First-principles data

Compound	Symmetry	System	Functional	Remark	Result	measured
Na2Cu2TiTe4	C2/m	-	MACE-MPA-0 (machine-learned potential)	-	E_f -0.6 eV per atom	-
FrAlS2	C2/c	-	HSE	doubtful	directional harmonic mean hole mass ⟨1/mh*⟩⁻¹ 2.000 m_0	-
LaTiNi2Ge2	P-3m1	-	LAK	-	E_f -0.7 eV per atom	-
SiP	P-3m1	(0001) biaxial strain, ε = -2%	r2SCAN+D3(BJ)	-	strain component in the direction normal to (0001) 1.602 %	-
Sc4Sb3Se	Pm-3m	-	r²SCAN	-	mean atomic volume 24 Å³/atom	-
TiAgZnGa	P4mm	-	LAK	-	mean atomic volume 17 Å³/atom	-
rutile GeO2	P4_2/mnm	+0.8% strain applied along the [001] axis	DFT-LDA	-	mean atomic volume 9 Å³/atom	unstrained GeO2 (P42/mnm): volume = 9.21 Å³/atom (diffraction)
Hf3VC4	Pm-3m	-	HSE	-	N(E) within ~0.2 eV of EF 0.234 states/eV per atom; Voigt–Reuss–Hill shear modulus 199.9 GPa; isotropic Young's modulus in the Voigt–Reuss–Hill (VRH) scheme 476.3 GPa; single-crystal elastic constant C11 530.2 GPa; single-crystal elastic constant C12 121.0 GPa; single-crystal elastic constant C44 196.8 GPa	-
Nb2O2IBr3	P1	+1% uniaxial strain along [010]	r2SCAN+D3(BJ)	-	lowest Γ-point phonon frequency excluding acoustic modes (imaginary reported as negative) 63.51 1/cm	-
zinc-blende BeS	F-43m	-1.5% biaxial strain in the (111) plane	PET-OMat-S (machine-learned potential)	-	mean atomic volume 14 Å³/atom	-
Al4TiO8	C2/m	-	GGA-PBEsol	-	transverse acoustic velocity vT in polycrystalline form 5.205 km s⁻¹; elastic Debye temperature θD 794.8 K	-
Cs2Li4BiSb	Pmm2	-	DD-r2SCANH+SOC	-	calculated electronic band gap 1.4 eV	-
Nb3MoRu2	P4/mmm	-	BLYP+SOC	doubtful: it includes the strain energy of another functional's geometry	E_f -0.2 eV per atom	-
MgSn2HgS4	P2/m	-	r²SCAN	-	lowest Γ-point phonon frequency excluding acoustic modes (imaginary reported as negative) 28.68 1/cm	-
SmLa2O4Br	P4/mmm	-	HSE	-	N(E) within ~0.2 eV of EF 0.350 states/eV per atom; spin polarisation in the vicinity of the Fermi level 100 %; largest atomic spin magnetic moment 4.991 μB	-
SbSBr	C2/m	-	MACE-MPA-0+D3(BJ) (machine-learned potential)	-	mean atomic volume 27 Å³/atom	SbSBr (Pnma): volume = 26.18 Å³/atom (diffraction)